Computed values

We ran r2SCAN+rVV10+SOC on V3Nb5 [P4/mmm] (on the lattice of V3Mo5) and found that its DOS within ~0.2 eV of E_F is 1.405 states/eV per atom.
When B19 WIr [Pmma] (+1.6% biaxial strain in the (001) plane, other dimensions held) is calculated with DFT-r2SCAN, the DOS within ~0.2 eV of E_F is 0.600 states/eV per atom, the mean carrier speed at the Fermi energy is 5.900 10⁵ m/s, the strain-induced change in total energy is 19.93 meV per atom and the avg. in-plane stress (+ = tension) is 13.03 GPa.
We ran rVV10 on AlGa3AsN3 [Pm] and found that its DOS within ~0.2 eV of E_F is 0.083 states/eV per atom.
When IrMo2Nb [Ama2] is calculated with DFT-PBEsol, the DOS within ~0.2 eV of E_F is 1.070 states/eV per atom, the Hill shear modulus is 116.5 GPa, the isotropic Young's modulus in the Voigt–Reuss–Hill (VRH) scheme is 306.9 GPa, the VRH Poisson's ratio is 0.317, the polycrystalline longitudinal elastic wave velocity v_l is 5.854 km/s and the isotropic aggregate V_S is 3.028 km/s.
We ran DFT-PBEsol on Al4Ni2ScLa [Amm2] and found that its DOS within ~0.2 eV of E_F is 0.620 states/eV per atom, its Hill shear modulus is 42.99 GPa, its isotropic Young's modulus in the Voigt–Reuss–Hill (VRH) scheme is 111.3 GPa, its VRH Poisson's ratio is 0.294, its polycrystalline longitudinal elastic wave velocity v_l is 5.468 km/s and its isotropic aggregate V_S is 2.953 km/s.
We ran r2SCAN+rVV10 on W5Nb3 [Im-3m] (keeping the V3W5 lattice) and found that its DOS within ~0.2 eV of E_F is 0.401 states/eV per atom.
When W2C (ditungsten carbide) [Pnnm] is calculated with mBEEF, the DOS within ~0.2 eV of E_F is 0.476 states/eV per atom.
When MoTaSe2Te2 [P3m1] is calculated with rVV10, the DOS within ~0.2 eV of E_F is 0.526 states/eV per atom.
When Al3Rh2Nb [P4/mmm] (biaxial ε_∥ = -1%, (001) plane) is calculated with DFT-r2SCAN, the DOS within ~0.2 eV of E_F is 0.351 states/eV per atom, the strain-induced change in total energy is 2.690 meV per atom and the avg. in-plane stress (+ = tension) is -3.120 GPa.
We ran DFT-r2SCAN on Ni3Sn-type InNi3 (-2.4% [1-100] uniaxial strain) and found that its DOS within ~0.2 eV of E_F is 0.856 states/eV per atom, its degree of spin polarisation around E_F is -60.72 %, its maximum atom-resolved spin moment is 0.347 μB, its strain-induced change in total energy is 3.986 meV per atom and its axial stress under uniaxial loading (tensile positive) is -4.236 GPa.
When AuCu2Zn [I-4m2] is calculated with SG4, the DOS within ~0.2 eV of E_F is 0.294 states/eV per atom and the mean carrier speed at the Fermi energy is 11.01 10⁵ m/s.
We ran DFT-HSE06 on Mn3Sr2As2O2 [I-4m2] and found that its DOS within ~0.2 eV of E_F is 0.091 states/eV per atom, its degree of spin polarisation around E_F is -2.97 % and its maximum atom-resolved spin moment is 4.360 μB. In the lab, Mn3Sr2As2O2 (I4/mmm) shows an ordered moment of 3.4 μB (for Mn, 4 K, neutron powder diffraction).
When Rh2TaMg [Fm-3m] is calculated with r2SCAN+rVV10, the DOS within ~0.2 eV of E_F is 0.716 states/eV per atom and the mean carrier speed at the Fermi energy is 3.352 10⁵ m/s.
We ran DFT-r2SCAN on Ru3NiSi2 [P-4m2] and found that its DOS within ~0.2 eV of E_F is 0.974 states/eV per atom, its intraband plasma frequency ω_p (isotropic average) is 5.705 eV, its in-plane Drude plasma frequency is 5.865 eV, its intraband plasma energy for polarisation parallel to the c axis is 5.372 eV, its orientation-averaged ρλ product is 7.058 10⁻¹⁶ Ω m² and its in-plane ρλ product is 7.055 10⁻¹⁶ Ω m².
We ran DFT-PBEsol on La2Ni2SiAs [P-6m2] and found that its DOS within ~0.2 eV of E_F is 0.627 states/eV per atom, its Hill shear modulus is 40.61 GPa, its isotropic Young's modulus in the Voigt–Reuss–Hill (VRH) scheme is 107.8 GPa, its elastic stiffness c11 is 164.9 GPa, its elastic stiffness c12 is 97.76 GPa and its elastic stiffness c13 is 68.89 GPa.
We ran PBEsol+SOC on Zr4Ag [I4/mmm] and found that its DOS within ~0.2 eV of E_F is 0.935 states/eV per atom.
We ran DFT-r2SCAN on VCr3 [Fm-3m] and found that its DOS within ~0.2 eV of E_F is 0.521 states/eV per atom, its mean carrier speed at the Fermi energy is 5.452 10⁵ m/s, its Hill shear modulus is 107.8 GPa, its isotropic Young's modulus in the Voigt–Reuss–Hill (VRH) scheme is 284.6 GPa, its elastic stiffness c11 is 502.8 GPa and its elastic stiffness c12 is 144.6 GPa.
When TaInS2 [P-6m2] (+1.2% uniaxial strain along [0001]) is calculated with DFT-PBEsol, the DOS within ~0.2 eV of E_F is 0.336 states/eV per atom, the mean carrier speed at the Fermi energy is 5.165 10⁵ m/s, the intraband plasma frequency ω_p (isotropic average) is 3.635 eV, the in-plane Drude plasma frequency is 3.909 eV, the intraband plasma energy for polarisation parallel to the c axis is 3.012 eV and the orientation-averaged ρλ product is 22.45 10⁻¹⁶ Ω m².
When BaSi2 [P6/mmm] is calculated with PBEsol+SOC, the DOS within ~0.2 eV of E_F is 0.582 states/eV per atom.
We ran DFT (LDA) on Ga2WV3C2 [P3m1] and found that its DOS within ~0.2 eV of E_F is 0.581 states/eV per atom.
We ran r2SCAN+SOC on BaCrF6 [R-3m] (remark: doubtful: the run may have ended in a false, metastable or unconverged electronic or spin state) and found that its DOS within ~0.2 eV of E_F is 0.631 states/eV per atom.
We ran r2SCAN+SOC on HfFe4Pd [F-43m] and found that its DOS within ~0.2 eV of E_F is 0.726 states/eV per atom, its maximum atom-resolved spin moment is 2.575 μB and its largest magnitude of the atomic orbital moment μ_L is 0.048 μB.
We ran DFT-PBEsol on Sn3Si6C [Imm2] (P = 4 GPa) and found that its DOS within ~0.2 eV of E_F is 0.140 states/eV per atom.
When CoRu4Mo [R3] (under biaxial strain of +1.6% in the (0001) plane, other dimensions fixed) is calculated with DFT-PBEsol, the DOS within ~0.2 eV of E_F is 1.214 states/eV per atom, the strain-induced change in total energy is 15.02 meV per atom and the avg. in-plane stress (+ = tension) is 10.90 GPa.